Q: What does SCAN give for ScGaAlInO₆ (R3) (-0.75% uniaxial deformation along [0001])?
A: The calculated minimum direct band gap is 4.003 eV.

Q: What does GGA-PBEsol give for LiAlZr2O6 (P4/mmm) (remark: doubtful)?
A: The D(E) averaged from about 0.2 eV below to about 0.2 eV above E_F is 0.094 states/eV per atom.

Q: What does PET-OMAD-S (machine-learned potential) give for InTaC₂ (indium tantalum carbide) (P6₃mc) (remark: without LO-TO splitting)?
A: The highest Γ-point phonon frequency is 817 cm⁻¹.

Task: estimate the PBE+D3(BJ) result for Cd₃In intermetallic (Immm) (+1.6% uniaxial deformation along [100], cell otherwise fixed) (remark: doubtful).
Answer: E_strain 1.898 meV atom⁻¹

Task: estimate the r²SCAN result for PtCuAsS₂ (Cmc2₁) (+2.4% uniaxial deformation along [010]).
Answer: E_strain 4.005 meV atom⁻¹ and tension-positive uniaxial stress 3.014 GPa

Q: What does r²SCAN give for face-centered cubic platinum?
A: The elastic tensor component C44 is 62.86 GPa, the Hill-averaged Poisson ratio is 0.406, the isotropic aggregate V_P is 4.049 km s⁻¹, the S-wave velocity of the polycrystalline material is 1.608 km s⁻¹ and the elastic Debye temperature θ_D is 218.4 K.
When Pt (Fm-3m) is measured, the C44 is 76.5 GPa (fcc), the Poisson's ratio is 0.39 (298 K, annealed), the longitudinal speed of sound is 4.08 km/s (polycrystal), the transverse speed of sound is 1.67 km/s (298 K) and the Debye temperature is 225 K (average value).

Q: What does LDA give for SnSSe (C2/m)?
A: The cell volume per atom is 23.3 Å³/atom.

Task: estimate the GGA-PBEsol result for Mn2As (P4/nmm) (+2.4% uniaxial strain along [110], other dimensions held).
Answer: mean nearest-neighbour (NN) spacing 2.420 angstrom, minimum first-shell distance around Mn 2.417 angstrom and longest Mn–neighbour distance in the first coordination sphere 3.169 angstrom

Q: What does SCAN give for CdMnTe₂ (cadmium manganese telluride) (R3m) (P = 1.5 GPa)?
A: The magnetization M is 1.25 μ_B/atom.

Task: estimate the PET-OMAD-S (machine-learned potential) result for Cd₂HgS₂Se (Imm2) (remark: without LO-TO splitting).
Answer: highest Γ-point phonon frequency 269 cm⁻¹

Q: What does LDA give for Ta₂Mo₂S₅Se₃ (Pm) (remark: doubtful: it includes the strain energy of another functional's geometry)?
A: The heat of formation is -1.00 eV atom⁻¹.

Q: What does GGA-PBE give for antiperovskite CdCNi₃?
A: The cell volume per atom is 11.5 Å³/atom.

Task: estimate the r²SCAN result for NaH₂N (I4̄) (P = 2 GPa).
Answer: CBM effective mass 0.48 m_0

Task: estimate the rSCAN result for Pt₂ZnAg intermetallic (P4/mmm) (ε_biax = -3% in the (001) plane, all other strains zero).
Answer: D(E) averaged from about 0.2 eV below to about 0.2 eV above E_F 0.440 states/eV per atom

Q: What does PBE+U give for Li4TiNi3O8 (C2/m)?
A: The highest spin moment of any atom is 1.560 μ_B.

Task: estimate the PET-OMAD-S (machine-learned potential) result for rock-salt LaP (Fm-3m) (+3% biaxial strain in the (001) plane, other dimensions held) (remark: without LO-TO splitting).
Answer: highest Γ-point phonon frequency 167 cm⁻¹

Task: estimate the PET-OMat-S (machine-learned potential) result for In5Sb4Bi (Imm2) (+0.75% biaxial strain in the (001) plane).
Answer: E_strain 0.452 meV atom⁻¹ and average of the two in-plane principal stresses (tension taken as positive) 0.267 GPa

Task: estimate the GGA-PBE result for TaW2ReSe8 (Pmm2) (+1.6% uniaxial strain along [001], other dimensions held).
Answer: magnetization M 0.00 μ_B/atom

Q: What does r²SCAN give for TaReS₂Se₂ (P6̄m2)?
A: The D(E) averaged from about 0.2 eV below to about 0.2 eV above E_F is 0.679 states/eV per atom.

Task: estimate the rev-vdW-DF2 result for a 2D slab of Mo₃SSe₂Te₃.
Answer: calculated E_gap 0.00 eV

Task: estimate the HSE06@PBE result for Zr₃GeO₈ (C2/m) (constrained to the Sn₃GeO₈ lattice).
Answer: calculated E_gap 4.06 eV

Q: What does rigid-ion Morse (force field) give for MgO (magnesium oxide) (Fm3̄m) (-1.5% uniaxial deformation along [110])?
A: The cell volume per atom is 9.5 Å³/atom.
In the lab, unstrained MgO (Fm-3m) shows a volume of 9.34 Å³/atom (diffraction).

Q: What does rSCAN give for Se (selenium) (P3₂21) (P = 4 GPa)?
A: The calculated E_gap is 0.26 eV.
Measurements on Se (hexagonal, P3121) at ambient pressure find a band gap of 1.74 eV (300 K).

Task: estimate the PET-MAD-S 1.6 (machine-learned potential) result for TaNb₃WC₅ (tantalum niobium tungsten carbide) (R3m).
Answer: Hill shear modulus 133.5 GPa, VRH Young's modulus 343.3 GPa, elastic tensor component C11 435.5 GPa, elastic tensor component C12 161.1 GPa, elastic tensor component C13 205.5 GPa and elastic tensor component C33 387.4 GPa

Q: What does GGA-PBEsol give for NaInS₂ (sodium indium sulfide) (R3̄m) (remark: without LO-TO splitting)?
A: The highest Γ-point phonon frequency is 284 cm⁻¹.
In experiments on NaInS2 (rhombohedral layered, R-3m), the highest zone-centre phonon is 293 cm⁻¹ (film, 300 K, Raman).

Task: estimate the r²SCAN result for CoPdPt intermetallic (P3m1).
Answer: magnetization M 0.91 μ_B/atom

Task: estimate the GGA-PBEsol result for AgCuO (silver copper oxide) (Cmme) (+2% uniaxial deformation along [001], cell otherwise fixed).
Answer: calculated minimum direct band gap 0.269 eV

Task: estimate the GGA-PBEsol result for rock-salt barium telluride (Fm3̄m).
Answer: static ε_r 12.8

Task: estimate the PET-MAD-S 1.6 (machine-learned potential) result for wurtzite boron nitride (remark: doubtful: it includes the strain energy of another functional's geometry).
Answer: structural energy difference relative to the P63/mmc form 65.49 meV atom⁻¹

Task: estimate the rev-vdW-DF2 result for Au6SnSb (Pmm2).
Answer: D(E) averaged from about 0.2 eV below to about 0.2 eV above E_F 0.326 states/eV per atom

Task: estimate the GGA-PBEsol result for Ba₂SnTiO₆ (barium tin titanium oxide) (P4/mmm) (remark: without LO-TO splitting).
Answer: highest Γ-point phonon frequency 687 cm⁻¹

Q: What does HSE06@PBE give for GaAlSb₂ (gallium aluminum antimonide) (Pmc2₁) ([100]–[010] shear strain: +3.6%)?
A: The calculated minimum direct band gap is 0.843 eV.